Formula	Symmetry	System	lab value	Method	Remark	Result
wurtzite zinc monoselenide	-	Ta(Zn), 4.17% Ta doping	-	DD-r²SCANH	doubtful: the k-mesh, or the interpolation on it, may be too coarse	largest spin moment on one atom 1.298 μB
CoHfSi	P4/nmm, #129	Siᵢ[0], 24-atom supercell	-	r²SCAN	-	density of states within about 0.4 eV of the Fermi level 0.505 states/eV per atom
Ca₅MnP₄	Cm, #8	Mn(Ca)[0] (site 3 of 5), 30-atom supercell, referenced to the pure elements	-	DFT-LDA	not the ground state; doubtful: it includes the strain energy of another functional's geometry	defect formation energy 4.0 eV
C₃Ta₄V₂	P3m1, #156	v(V)[0] (site 1 of 2), 36-atom supercell, referenced to the pure elements	-	HSE	doubtful: it includes the strain energy of another functional's geometry	defect formation energy 5.1 eV
PdSe	P63/mmc	-	PdSe (P42/mbc): volume = 19.50 Å³/atom (153 K, diffraction)	GGA-PBEsol	-	volume 18 Å³ per atom
B₂Mg₂NiRh₅	P4/mbm, #127	V(Mg)[0], 40-atom supercell, referenced to the pure elements	-	GGA-PBEsol	-	defect formation energy 3.2 eV
TaWS3Se	Pm	-	-	HSE12+SOC	-	theoretical band gap 0.0 eV
Cd₄S₅Zn	Imm2, #44	-	-	Stillinger-Weber (force field)	-	volume 24 Å³ per atom
B2 CoAl	Pm-3m	Zn substituting for Co, 1 in 16	-	LAK	doubtful: it includes the strain energy of another functional's geometry	substitution energy 1.6 eV
Ti3SiO	Cmcm	-	-	HSE	-	density of states within about 0.2 eV of the Fermi level 0.288 states/eV per atom
hexagonal WC	P-6m2	In substituting for W, 1 in 18	-	OFR2	-	density of states within about 0.4 eV of the Fermi level 0.231 states/eV per atom
GaGeMn	P4/nmm, #129	Re(Mn), sublattice concentration 1/8	-	GGA-PBEsol	-	substitution energy 0.8 eV